DFT results

Formula  Space group  Functional  Remark  Result  measured
PbSn2InCo2  Cmmm, no. 65  SevenNet-l3i5 (machine-learned potential)  -  modulus of rigidity (Hill average) 20.35 GPa; Young's modulus (Voigt–Reuss–Hill average) 56.63 GPa; highest phonon frequency at q = 0 for the cell used in the calculation 189.4 cm⁻¹; CoInSn–CoSnPb mixing energy (P4/mbm endmembers as reference) 19.75 meV atom⁻¹; Hill-averaged Poisson ratio 0.392; aggregate compressional wave velocity V_P 3.446 km/s  -
Zr2CoGa3  P63/mmc  MACE-MPA-0 (machine-learned potential)  -  modulus of rigidity (Hill average) 75.65 GPa; Young's modulus (Voigt–Reuss–Hill average) 194.9 GPa; C11 241.5 GPa; C12 100.1 GPa; C13 106.9 GPa; C33 270.0 GPa  -
Y2SrBaO5  Cm, no. 8  r2SCAN meta-GGA  -  modulus of rigidity (Hill average) 47.11 GPa; Young's modulus (Voigt–Reuss–Hill average) 123.8 GPa; Ba2Y2O5–Sr2Y2O5 mixing energy (C2/m endmembers as reference) 7.296 meV atom⁻¹; Hill-averaged Poisson ratio 0.314; aggregate compressional wave velocity V_P 5.717 km/s; S-wave velocity of the polycrystalline material 2.979 km/s  -
Ca6SiGeO2  Fm-3m, no. 225  DFT-LDA  -  modulus of rigidity (Hill average) 57.86 GPa; Young's modulus (Voigt–Reuss–Hill average) 136.8 GPa; highest phonon frequency at q = 0 for the cell used in the calculation 411.2 cm⁻¹; Hill-averaged Poisson ratio 0.182; aggregate compressional wave velocity V_P 6.841 km/s; S-wave velocity of the polycrystalline material 4.266 km/s  -
Ni2RhIr  I-4m2, no. 119  SevenNet-0 (machine-learned potential)  -  modulus of rigidity (Hill average) 59.36 GPa; Young's modulus (Voigt–Reuss–Hill average) 166.3 GPa; C11 319.4 GPa; C12 247.3 GPa; C13 264.4 GPa; C33 316.2 GPa  -
La2Sr  I4/mmm, no. 139  MACE-MPA-0 (machine-learned potential)  -  modulus of rigidity (Hill average) 15.44 GPa; Young's modulus (Voigt–Reuss–Hill average) 37.82 GPa; C11 51.74 GPa; C12 -0.41 GPa; C13 15.27 GPa; C33 43.28 GPa  -
Ag5Zr  P4/mmm, no. 123  EAM (force field)  -  modulus of rigidity (Hill average) 25.66 GPa; Young's modulus (Voigt–Reuss–Hill average) 70.87 GPa; C11 129.6 GPa; C12 67.05 GPa; C13 96.65 GPa; C33 119.5 GPa  -
Cu6BiAsS8  F-43m  PET-MAD-S 1.6 (machine-learned potential)  -  modulus of rigidity (Hill average) 20.94 GPa; Young's modulus (Voigt–Reuss–Hill average) 57.51 GPa; highest phonon frequency at q = 0 for the cell used in the calculation 308.0 cm⁻¹; Cu3AsS4–Cu3BiS4 mixing energy (P-43m endmembers as reference) 17.17 meV atom⁻¹; Hill-averaged Poisson ratio 0.374; aggregate compressional wave velocity V_P 4.573 km/s  -
InPd2  C2/m, no. 12  PET-OMAD-S (machine-learned potential)  -  modulus of rigidity (Hill average) 48.05 GPa; Young's modulus (Voigt–Reuss–Hill average) 130.0 GPa; Hill-averaged Poisson ratio 0.353; aggregate compressional wave velocity V_P 4.338 km/s; S-wave velocity of the polycrystalline material 2.069 km/s; elastic Debye temperature θ_D 274.1 K  -
CaSrSCl2  P2/m, no. 10  PET-OMat-S+D3(BJ) (machine-learned potential)  -  modulus of rigidity (Hill average) 14.19 GPa; Young's modulus (Voigt–Reuss–Hill average) 35.87 GPa; highest phonon frequency at q = 0 for the cell used in the calculation 262.0 cm⁻¹; Ca2SCl2–Sr2SCl2 mixing energy (R-3m endmembers as reference) 7.915 meV atom⁻¹; Hill-averaged Poisson ratio 0.264  -
Pb2HgMgP4  I-4, no. 82  r2SCAN meta-GGA  -  modulus of rigidity (Hill average) 25.45 GPa; Young's modulus (Voigt–Reuss–Hill average) 66.22 GPa; C11 75.96 GPa; C12 45.88 GPa; C13 44.65 GPa; C33 77.30 GPa  -
Ga3NiCo2  P-3m1, no. 164  r2SCAN meta-GGA  doubtful  modulus of rigidity (Hill average) 82.06 GPa; Young's modulus (Voigt–Reuss–Hill average) 213.1 GPa; C11 306.8 GPa; C12 123.9 GPa; C13 99.85 GPa; C33 326.1 GPa  -
InAg5Au6  Immm, no. 71  PET-MAD-S 1.6 (machine-learned potential)  -  modulus of rigidity (Hill average) 22.71 GPa; Young's modulus (Voigt–Reuss–Hill average) 63.40 GPa; Hill-averaged Poisson ratio 0.396; aggregate compressional wave velocity V_P 3.051 km/s; S-wave velocity of the polycrystalline material 1.266 km/s; elastic Debye temperature θ_D 162.9 K  -
Zn8Ta  I4/mmm, no. 139  PET-OMat-S (machine-learned potential)  -  modulus of rigidity (Hill average) 21.69 GPa; Young's modulus (Voigt–Reuss–Hill average) 60.16 GPa; C11 134.6 GPa; C12 64.24 GPa; C13 66.84 GPa; C33 131.1 GPa  -
TiSiC2  P-4m2, no. 115  DFT (PBEsol)  -  modulus of rigidity (Hill average) 57.05 GPa; Young's modulus (Voigt–Reuss–Hill average) 155.6 GPa; C11 358.5 GPa; C12 68.22 GPa  -
Zn2Ge2P3Sb  C2, no. 5  PET-OMat-S (machine-learned potential)  -  modulus of rigidity (Hill average) 40.53 GPa; Young's modulus (Voigt–Reuss–Hill average) 100.1 GPa; highest phonon frequency at q = 0 for the cell used in the calculation 352.1 cm⁻¹; Hill-averaged Poisson ratio 0.234; aggregate compressional wave velocity V_P 5.082 km/s; S-wave velocity of the polycrystalline material 2.993 km/s  -
InSbS  Cm, no. 8  SevenNet-l3i5+D3(BJ) (machine-learned potential)  -  modulus of rigidity (Hill average) 13.41 GPa; Young's modulus (Voigt–Reuss–Hill average) 35.24 GPa; Hill-averaged Poisson ratio 0.314  -
Hg2SnGeAs3P  P1  MACE-MPA-0+D3(BJ) (machine-learned potential)  -  modulus of rigidity (Hill average) 13.59 GPa; Young's modulus (Voigt–Reuss–Hill average) 37.41 GPa; highest phonon frequency at q = 0 for the cell used in the calculation 324.0 cm⁻¹; Hg2SnGeAs4–Hg2SnGeP4 mixing energy (I-4 endmembers as reference) -2.512 meV atom⁻¹; Hill-averaged Poisson ratio 0.376; aggregate compressional wave velocity V_P 3.161 km/s  -
Pt4WMo3  Fmm2, no. 42  PET-OMAD-S (machine-learned potential)  -  modulus of rigidity (Hill average) 142.9 GPa; Young's modulus (Voigt–Reuss–Hill average) 368.9 GPa; highest phonon frequency at q = 0 for the cell used in the calculation 222.1 cm⁻¹; MoPt–WPt mixing energy (Pmma endmembers as reference) -2.425 meV atom⁻¹; Hill-averaged Poisson ratio 0.290; aggregate compressional wave velocity V_P 5.267 km/s  -
Mo6FeVB8  Cm, no. 8  PET-OMat-S (machine-learned potential)  -  modulus of rigidity (Hill average) 148.7 GPa; Young's modulus (Voigt–Reuss–Hill average) 380.2 GPa; highest phonon frequency at q = 0 for the cell used in the calculation 749.4 cm⁻¹; VMo3B4–FeMo3B4 mixing energy (Pm endmembers as reference) 6.784 meV atom⁻¹; Hill-averaged Poisson ratio 0.278; aggregate compressional wave velocity V_P 7.790 km/s  -
double perovskite MoNiBa2O6  -  DFT (PBEsol)  -  modulus of rigidity (Hill average) 74.83 GPa; Young's modulus (Voigt–Reuss–Hill average) 192.1 GPa; C11 227.5 GPa; C12 107.9 GPa; C44 86.94 GPa; maximum spin magnetic moment on a single atom 1.561 Bohr magnetons  ordered moment = 2.04 μB (for Ni, neutron powder diffraction)
VTi  P4/nmm, no. 129  MACE-MPA-0 (machine-learned potential)  -  modulus of rigidity (Hill average) 16.59 GPa; Young's modulus (Voigt–Reuss–Hill average) 47.28 GPa; C11 150.5 GPa; C12 68.96 GPa; C13 80.92 GPa; C33 191.7 GPa  -
SnW3V5  Imm2, no. 44  PET-OMAD-S (machine-learned potential)  -  modulus of rigidity (Hill average) 62.92 GPa; Young's modulus (Voigt–Reuss–Hill average) 170.6 GPa; highest phonon frequency at q = 0 for the cell used in the calculation 325.4 cm⁻¹; V8Sn–W8Sn mixing energy (I4/mmm endmembers as reference) -26.24 meV atom⁻¹; Hill-averaged Poisson ratio 0.356; aggregate compressional wave velocity V_P 4.928 km/s  -
Pt5B2  C2/c, no. 15  PET-OMat-S (machine-learned potential)  -  modulus of rigidity (Hill average) 35.81 GPa; Young's modulus (Voigt–Reuss–Hill average) 102.0 GPa; Hill-averaged Poisson ratio 0.424; aggregate compressional wave velocity V_P 3.961 km/s; S-wave velocity of the polycrystalline material 1.438 km/s; elastic Debye temperature θ_D 203.4 K  -